Simulation summary

compound  symmetry  system  theory  remark  result  experimental value
ClHfS₂Tl  P2₁/m  -  r²SCAN+SOC  -  cell volume per atom 26.6 Å3/atom  -
ZrHfGe2Sb2  P4mm  -  PBEsol  -  lowest Γ-point phonon frequency excluding acoustic modes (imaginary reported as negative) 96.42 cm^-1; phonon-induced electrical resistivity parallel to the basal plane at 300 K 14.57 μΩ-cm; phonon-limited resistivity along the c axis at 300 K 57.74 μΩ-cm; λep 0.314; electron mean free path λ (300 K) 10.18 nm  -
Ge₂LaMnPd  F222  -  r2SCAN  -  average DOS within approximately ±0.4 eV of the Fermi level 0.354 states/eV per atom; spin polarisation near the Fermi level 7.90 %; largest on-site spin moment 3.981 Bohr magnetons  -
In₂O₇Si₂  C2/m  -  HSE06  -  cell volume per atom 12.0 Å3/atom  volume = 11.89 Å³/atom (300 K, diffraction)
D03 Fe₃Ge  -  +1.2% [111] uniaxial strain  PBEsol+SOC  -  magnetization M 1.43 μB per atom  unstrained Fe3Ge (Fm-3m): saturation moment per atom = 1.323 μB (saturation magnetisation)
AgNaO₂  C2/c  -  r2SCAN  without LO-TO splitting  highest phonon wavenumber at q = 0 (without LO–TO splitting) 587 cm^-1  -
Ti2CoSi  F-43m  on the lattice of Ti2CoGa  r2SCAN  -  magnetization M 0.75 μB per atom  -
Ca₄I₅P  C2/m  -  LDA  -  calculated energy gap 1.91 eV  -
F₆LiNaSn  P312  in the unit cell of NaLiTiF₆  PBEsol  -  lowest Γ-point phonon frequency excluding acoustic modes (imaginary reported as negative) 94.37 cm^-1; average electronic part of the relative permittivity 2.196; polarization-averaged long-wavelength refractive index 1.482; refractive index difference ne − no -0.001  -
Cd₂HgMgSe₄  Pmm2  -  HSE12s  -  calculated energy gap 1.49 eV  -
Ga2B2AsP3  Pm  -  r²SCAN+SOC  -  harmonic average of the effective mass of holes over crystal directions 0.327 mₑ  -
ZnSnF6  R-3  -  HSE06  -  calculated energy gap 6.36 eV  -